Computed values

InNiSn [P4_2/mmc]
functional: PBEsol
remark: without LO-TO splitting
highest-frequency Γ mode without LO–TO splitting: 199 1/cm

rock-salt InN, -2.4% biaxial strain in the (110) plane
functional: r2SCAN
remark: without LO-TO splitting
highest-frequency Γ mode without LO–TO splitting: 369 1/cm
measured: InN (F-43m): highest zone-centre phonon 457 cm⁻¹ (film, Raman scattering)

Au6LiAg [Cmmm], +1.5% uniaxial strain along [010]
functional: r2SCAN
remark: without LO-TO splitting
highest-frequency Γ mode without LO–TO splitting: 269 1/cm

PS2 [C2/m]
functional: r2SCAN+D3(BJ)
remark: without LO-TO splitting
highest-frequency Γ mode without LO–TO splitting: 528 1/cm

Sn2TiS2Se4 [P-3m1], +3% biaxial strain in the (0001) plane, other dimensions held
functional: rVV10
remark: without LO-TO splitting
highest-frequency Γ mode without LO–TO splitting: 246 1/cm

La3ZnIn2 [P4/mmm]
functional: PET-MAD-S 1.6 (machine-learned potential)
remark: without LO-TO splitting
highest-frequency Γ mode without LO–TO splitting: 116 1/cm

ordered In0.75Al0.25P [I-42m], -1.6% biaxial strain in the (100) plane
functional: PBEsol
remark: without LO-TO splitting
highest-frequency Γ mode without LO–TO splitting: 421 1/cm

L12 HfPt3
functional: PBEsol
remark: without LO-TO splitting
highest-frequency Γ mode without LO–TO splitting: 170 1/cm

K2MgSiTe4 [I-4]
functional: WC
remark: without LO-TO splitting
highest-frequency Γ mode without LO–TO splitting: 356 1/cm

YCuSi [P4/nmm]
functional: HSE06
remark: without LO-TO splitting
highest-frequency Γ mode without LO–TO splitting: 306 1/cm

LaCu2Zn3 [P6/mmm]
functional: SevenNet-l3i5 (machine-learned potential)
remark: without LO-TO splitting
highest-frequency Γ mode without LO–TO splitting: 209 1/cm

ordered MgS0.2Se0.8 [R3m]
functional: PBEsol
remark: without LO-TO splitting
highest-frequency Γ mode without LO–TO splitting: 368 1/cm

Al2BAs3 [I-4m2], on the lattice of Al2BP3
functional: PET-OMAD-S (machine-learned potential)
remark: without LO-TO splitting
highest-frequency Γ mode without LO–TO splitting: 652 1/cm

YGaCu2Te4 [P2/m]
functional: r2SCAN
remark: without LO-TO splitting
highest-frequency Γ mode without LO–TO splitting: 187 1/cm

Ga5PAs4 [I-4m2], +0.8% biaxial strain in the (001) plane
functional: PET-MAD-S 1.6 (machine-learned potential)
remark: without LO-TO splitting
highest-frequency Γ mode without LO–TO splitting: 345 1/cm

W3Te4 [P6_3/m], +3% uniaxial strain along [1-100], other dimensions held
functional: PET-OMat-S (machine-learned potential)
remark: without LO-TO splitting
highest-frequency Γ mode without LO–TO splitting: 198 1/cm

MgTi2O4 [Fd-3m], +2% uniaxial strain along [001]
functional: PET-MAD-S 1.6 (machine-learned potential)
remark: without LO-TO splitting
highest-frequency Γ mode without LO–TO splitting: 611 1/cm

Ge2TeSe4S2 [C2], on the lattice of Sn2TeSe4S2
functional: rVV10
remark: without LO-TO splitting
highest-frequency Γ mode without LO–TO splitting: 262 1/cm

ZrTiZn [P4/nmm]
functional: MACE-MPA-0 (machine-learned potential)
remark: without LO-TO splitting
highest-frequency Γ mode without LO–TO splitting: 252 1/cm

MgSe [R3m], +2% uniaxial strain along [1-100]
functional: PBEsol
remark: without LO-TO splitting
highest-frequency Γ mode without LO–TO splitting: 304 1/cm

Na2TiTeO6 [R3], -1.6% biaxial strain in the (0001) plane
functional: HSE06
remark: without LO-TO splitting
highest-frequency Γ mode without LO–TO splitting: 740 1/cm

Cd2Hg4STe5 [P3m1]
functional: SOGGA
remark: without LO-TO splitting
highest-frequency Γ mode without LO–TO splitting: 264 1/cm

Sr2Mn2OTe2F2 [I4/mmm], on the lattice of Sr2Mn2OSe2F2
functional: HSE06
remark: without LO-TO splitting
highest-frequency Γ mode without LO–TO splitting: 426 1/cm

ordered Mg0.75Zn0.25O [Pm-3m], -1% biaxial strain in the (001) plane
functional: PBEsol
remark: without LO-TO splitting
highest-frequency Γ mode without LO–TO splitting: 535 1/cm

ordered In0.2Ga0.8P0.2As0.8 [R3m], at 3 GPa
functional: PET-OMat-S+D3(BJ) (machine-learned potential)
remark: without LO-TO splitting
highest-frequency Γ mode without LO–TO splitting: 371 1/cm

ordered Mg0.2Cd0.2Hg0.6S [R3m], -4.5% biaxial strain in the (10-10) plane
functional: r2SCAN
remark: without LO-TO splitting
highest-frequency Γ mode without LO–TO splitting: 375 1/cm

VWRhNi [Pmmm], on the lattice of VWRhPt
functional: MACE-MPA-0 (machine-learned potential)
remark: without LO-TO splitting
highest-frequency Γ mode without LO–TO splitting: 183 1/cm

Pb2IrO3 [Immm]
functional: r2SCAN
remark: without LO-TO splitting
highest-frequency Γ mode without LO–TO splitting: 754 1/cm

BaPtAs [P-6m2]
functional: HSE06
remark: without LO-TO splitting
highest-frequency Γ mode without LO–TO splitting: 201 1/cm

chalcopyrite ZnSiAs2, at 0.5 GPa
functional: r2SCAN
remark: without LO-TO splitting
highest-frequency Γ mode without LO–TO splitting: 399 1/cm

RbKNaP [F-43m]
functional: MACE-MPA-0 (machine-learned potential)
remark: without LO-TO splitting
highest-frequency Γ mode without LO–TO splitting: 170 1/cm

Ta4AlW5 [P4/mmm], +0.5% biaxial strain in the (001) plane
functional: PBEsol
remark: without LO-TO splitting
highest-frequency Γ mode without LO–TO splitting: 344 1/cm